First-principles data

1. Li2CdI4 (P-42m), -1.2% biaxial strain parallel to (001): DFT-r2SCAN (remark: without LO-TO splitting) ω_max(Γ) 300 cm-1
2. NaSe (C2/m): DFT-PBEsol (remark: without LO-TO splitting) ω_max(Γ) 260 cm-1
3. Sr2K2NiO2Te2 (I4/mmm): MACE-MPA-0 (machine-learned potential) (remark: not the ground state; without LO-TO splitting) ω_max(Γ) 323 cm-1
4. PbB2HfO6 (R-3): DFT-r2SCAN (remark: without LO-TO splitting) ω_max(Γ) 1250 cm-1
5. D022 VPt3 (I4/mmm), +2% biaxial strain in the (100) plane: DFT-PBEsol (remark: without LO-TO splitting) ω_max(Γ) 180 cm-1
6. antiperovskite Mg3NBi: DFT (LDA) (remark: without LO-TO splitting) ω_max(Γ) 437 cm-1
7. BaSrB2O5 (P1): DFT-PBEsol (remark: without LO-TO splitting) ω_max(Γ) 1346 cm-1
8. Re2CoSn3 (Cmmm): DFT-r2SCAN (remark: doubtful: the cells may be in different spin or electronic states, so their differences needn't come from the stated change; without LO-TO splitting) ω_max(Γ) 223 cm-1
9. Cd4STe3 (C2/m): DFT-PBEsol (remark: without LO-TO splitting) ω_max(Γ) 178 cm-1
10. LiAgGa2Se4 (I-4): DFT-PBEsol (remark: without LO-TO splitting) ω_max(Γ) 338 cm-1
11. pyrochlore Lu2Ti2O7 (Fd-3m), +1% uniaxial strain along [001]: DFT-r2SCAN (remark: without LO-TO splitting) ω_max(Γ) 800 cm-1
12. Ag2ZnSnTe4 (I-4): DFT (LDA) (remark: without LO-TO splitting) ω_max(Γ) 184 cm-1
13. In2Ga2PSb3 (P3m1), +1.6% uniaxial strain along [0001]: DFT-PBEsol (remark: without LO-TO splitting) ω_max(Γ) 298 cm-1
14. NaAuS2 (P4/mbm): PET-MAD-S 1.6+D3(BJ) (machine-learned potential) (remark: without LO-TO splitting) ω_max(Γ) 350 cm-1
15. NbIrSi (F-43m): DFT-PBEsol (remark: without LO-TO splitting) ω_max(Γ) 287 cm-1
16. Sn3Se4 (Pbam), on the lattice of Pb3Se4: DFT-PBEsol (remark: without LO-TO splitting) ω_max(Γ) 191 cm-1
17. Fe2CoGe (P4/mmm), lattice parameters set to Fe2SiGe values: DFT-PBEsol (remark: without LO-TO splitting) ω_max(Γ) 302 cm-1
18. Sc4BiTe4 (C2/m): DFT-r2SCAN (remark: without LO-TO splitting) ω_max(Γ) 222 cm-1
19. SrNiSi (P4/nmm): MACE-MPA-0 (machine-learned potential) (remark: without LO-TO splitting) ω_max(Γ) 296 cm-1
20. ReFeB2 (Amm2), lattice parameters set to MnFeB2 values: DFT-r2SCAN (remark: without LO-TO splitting) ω_max(Γ) 848 cm-1
21. Cd3Zn2S4Se (R3m), -1% axial strain in the [11-20] direction: DFT-HSE06 (remark: without LO-TO splitting) ω_max(Γ) 331 cm-1
22. YScOSe2 (P4/nmm): DFT-PBEsol (remark: without LO-TO splitting) ω_max(Γ) 533 cm-1
23. Mg2CdZnSe4 (R3m): DFT-PBEsol (remark: without LO-TO splitting) ω_max(Γ) 319 cm-1
24. LaCu2Ni3 (P6/mmm): DFT (LDA) (remark: without LO-TO splitting) ω_max(Γ) 310 cm-1
25. TiNiSi (C2/m): DFT-PBEsol (remark: without LO-TO splitting) ω_max(Γ) 476 cm-1
26. In3AlN3Sb (P3m1), on the lattice of In3AlN3As: PET-OMat-S (machine-learned potential) (remark: without LO-TO splitting) ω_max(Γ) 721 cm-1
27. CuAu2AsTe4 (I-42m): DFT-HSE06 (remark: without LO-TO splitting) ω_max(Γ) 200 cm-1
28. HfLuB4 (Pmmm): DFT-PBEsol (remark: without LO-TO splitting) ω_max(Γ) 808 cm-1
29. ZrAgGa (P-6m2): DFT-PBEsol (remark: without LO-TO splitting) ω_max(Γ) 219 cm-1
30. Cu2MgSiTe4 (I-4): PET-MAD-S 1.6 (machine-learned potential) (remark: without LO-TO splitting) ω_max(Γ) 329 cm-1
31. Ti4C2GeZn (P-6m2): SevenNet-l3i5 (machine-learned potential) (remark: without LO-TO splitting) ω_max(Γ) 576 cm-1
32. Te (P3121), -0.5% uniaxial strain along [0001]: DFT-PBEsol (remark: doubtful: it relaxed to a cell whose proportions differ from the given one's by over 8%; without LO-TO splitting) ω_max(Γ) 126 cm-1 [expt.: unstrained Te (P3221): highest zone-centre phonon = 141 cm⁻¹ (Raman at room temperature)]